| Formula | Symmetry | experiment | Theory | Average volume per atom [Å³/atom] |
|---|---|---|---|---|
| BeHI | Cmc2_1 | - | r2SCAN+rVV10 | 19.9 |
| KSrPTe4 | P2_1/m | - | r2SCAN+rVV10 | 36.2 |
| α-NaOH | Cmcm | NaOH (P21/m): volume 10.98 Å³/atom (diffraction) | r2SCAN+rVV10 | 10.2 |
| MgAgZnGa2 | Cmcm | - | r2SCAN | 17.5 |
| LaBiIn2Se4 | P2/m | - | r2SCAN+rVV10 | 29.9 |
| PtCu9Au2 | P4/mmm | - | r2SCAN | 12.8 |
| SrZnPoO | P6_3mc | - | r2SCAN | 24.7 |
| Cs3Mg2PuCl9 | P-3m1 | - | r2SCAN+rVV10 | 28.3 |
| Cd3SeS2 | Fdd2 | - | r2SCAN+rVV10 | 26.1 |
| GaIrCl6 | C2 | - | r2SCAN+rVV10 | 22.5 |
| Cs2AcUS4 | P2/m | - | r2SCAN+rVV10 | 32.6 |
| Mg5AgIn4 | P4/mmm | - | r2SCAN | 21.8 |
| SrGaGe | P-6m2 | - | r2SCAN | 24.8 |
| ordered Ba0.5Ca0.5Cu5 | Pmmm | - | r2SCAN | 15.7 |
| Y10PtIn3 | P63/mmc | - | r2SCAN | 29.3 |
| NaBiZnCl6 | P-31c | - | r2SCAN+rVV10 | 25.2 |